Simulation summary

At the mBJ level, AgMgZnAlTe4 (space group I-4) shows a computed minimum direct gap minus fundamental gap with the modified Becke–Johnson potential of 0.00 eV.
According to r2SCAN meta-GGA, the tantalum tungsten antimonide Ta3W2Sb2 (space group I4/mmm, #139) has an atomic volume of 20.4 Å³/atom.
According to r2SCAN meta-GGA, intermetallic NbPt (101) (space group P4/mmm, #123) has an electron work function of 4.77 eV.
At the rev-vdW-DF2 level, the (100) surface of molybdenum telluride Mo2Te3 (space group C2/m, #12) shows an electron work function of 4.44 eV.
According to r2SCAN+rVV10, α-NaFeO2-type SrHfN2 has a G-modulus of 126 GPa and an elastic modulus (E) of 304 GPa.
According to r2SCAN meta-GGA, CoOs3Si4 (space group R3) has a density ρ of 12.00 g/cm3, an energy relative to the most stable decomposition products of 42 meV/atom, an energy of cohesion of 6.33 eV/atom and a DOS at the Fermi level of 0.35 per eV per atom.
In the lab, V2WO6 (P42/mnm) shows a density of 6560 kg/m³. At the r2SCAN+U level, V2WO6 (space group P42/mnm) shows a density ρ of 6.61 g/cm3 and an energy relative to the most stable decomposition products of -35 meV/atom.
At the r2SCAN meta-GGA level, the iron gallium telluride Fe28Ga5Te8 (space group P4/m, #83) shows a B0 of 51 GPa.
According to a fit to the RPA's screening (on r2SCAN's bands), Sr23SiO24 (space group Cm, #8) has a screening parameter μ of 1.35 Å⁻¹.
According to GGA-PBEsol, the samarium iron silicide SmFe2Si2 (space group I4/mmm, #139) has a heat of formation of -0.71 eV/atom.
According to r2SCAN+rVV10, Ga2P2HCl (space group Pmn2_1, #31) has a heat of formation of -0.61 eV/atom.
At the r2SCAN+rVV10 level, HgXe35 (30-34) (space group P-6m2, #187) shows a surface formation energy of 0.07 J m-2.
At the a learned potential, on a structure that the potential relaxed and DFT didn't level, Na4Mo3As3F (space group P63/m) shows a volume of the MLFF-optimized structure without DFT optimization of 19.38 Å³/atom, an E_f (MLIP energy and geometry, not DFT-relaxed) of -0.764 eV/atom and an energy relative to competing phases from a machine-learning potential, on a geometry optimized with the potential but not with DFT of 93 meV/atom.
According to r2SCAN meta-GGA, a neutral O vacancy in La2AlRuO6 (space group P21/c) (O-rich) has an energy of formation of 3.96 eV.
At the r2SCAN meta-GGA level, KMg2V4Si8O24 (001) (space group P2, #3) shows a surface formation energy of 0.09 J m-2.
At the r2SCAN meta-GGA level, Ba3Te2O7 (space group C2/c, #15) shows a mean specific surface energy of the Wulff polyhedron of 0.41 J m-2, a flatness of the equilibrium crystal shape of 1.02, an equilibrium crystal shape (ECS) elongation of 1.24, an ECS sphericity of 0.94 and an energy of formation for a particle 5 nanometres in size of -2.110 eV/atom.
Experiment gives CsCdBr3 (Pm-3m) a volume of 30.28 Å³/atom (diffraction). At the r2SCAN+rVV10 level, cubic perovskite CsCdBr3 (space group Pm-3m, #221) shows an atomic volume of 33.2 Å³/atom.
In experiments on Rh2O3 (phase not stated), the formation enthalpy is -383 kJ/mol (298 K). According to r2SCAN+rVV10, the rhodium oxide Rh2O3 (space group R-3c, #167) has a heat of formation of -0.93 eV/atom.
At the r2SCAN meta-GGA level, ScPtAs (space group F-43m) shows a density ρ of 9.08 g/cm3, an energy relative to the most stable decomposition products of 16 meV/atom, an energy of cohesion of 5.45 eV/atom and a DOS at the Fermi level of 0.00 per eV per atom.
At the r2SCAN+rVV10 level, RbBa2AsO (space group Pnma) shows a B0 of 37 GPa.
According to r2SCAN+rVV10, Ac3AgSiSe7 (space group P6_3, #173) has a smallest splitting between the lowest and next conduction bands near the conduction band minimum of 0.43 eV, a m*e along the lightest axis of 0.53 m_0, an effective electron mass mn* in the direction of largest mass of 1.24 m_0, an energy of the lowest opposite-spin conduction state above the conduction band minimum of 0.00 eV, a splitting between the lowest and next conduction bands at the conduction band minimum of 0.66 eV and a smallest energy separation to the next band among states near the valence band maximum of 0.00 eV.
According to r2SCAN meta-GGA, the cerium manganese silicide CeMnSi (space group P4/nmm, #129) has a magnetic moment of 0.00 μB/atom.
According to HSE06 hybrid DFT, LiNbO3-type PbZnO3 (space group R3c, #161) has a computed band gap Eg of 1.32 eV.
According to HSE06, as a correction to r2SCAN+rVV10, the (001) surface of In(OH)2F (space group P21) has an ionization energy (HSE06) of 10.04 eV and an EA (HSE06, most stable surface) of 5.58 eV.
Measurements on Mo3Se4 (R-3) find a density of 6.8 g/cm³ (X-ray density from lattice parameters). According to r2SCAN+rVV10, Chevrel-phase Mo3Se4 has a density ρ of 6.70 g/cm3, an energy relative to the most stable decomposition products of 55 meV/atom, an energy of cohesion of 4.71 eV/atom and a DOS at the Fermi level of 0.66 per eV per atom.
According to r2SCAN+D4, Ta3Nb2O11ClF (space group Cmcm, #63) has a magnetic moment of 0.00 μB/atom.
According to HSE06 hybrid DFT, Na2SiP2 (space group Ibam) has a magnetic moment of 0.00 μB/atom.
At the HSE06 hybrid DFT level, La10Bi8O27 (space group P1) shows a computed direct band gap of 2.31 eV, a computed electronic band gap Eg with SOC included of 2.19 eV, a density ρ of 7.10 g/cm3 and an energy relative to the most stable decomposition products of 6 meV/atom.
At the r2SCAN meta-GGA level, intermetallic CaPt2In7 (space group I4/mmm, #139) shows a B0 of 72 GPa.
According to G0W0@r2SCAN, Mg3BeAl4Si4C9 (space group Cmcm, #63) (start: r²SCAN, carriers: electrons) has a G₀W₀ conduction-band effective mass in the light-mass direction of 0.24 m_0, a G0W0 electron effective mass along the heaviest direction of 0.59 m_0, a conduction-band density of states mass from G₀W₀ of 0.38 m_0, an assured electron DOS mass mde from one-shot GW of 0.34 m_0, a G₀W₀ conduction-band complexity factor of 1.3 and an assured electron complexity factor (G0W0) of 1.1.
At the r2SCAN+rVV10 level, Y8O7(O2)5 (space group P-1) shows a heat of formation of -3.13 eV/atom.
At the r2SCAN meta-GGA level, intermetallic Ru3PdAl4 (space group Pmmm, #47) shows a density ρ of 8.01 g/cm3, an energy relative to the most stable decomposition products of 5 meV/atom, an energy of cohesion of 5.50 eV/atom and a DOS at the Fermi level of 0.44 per eV per atom.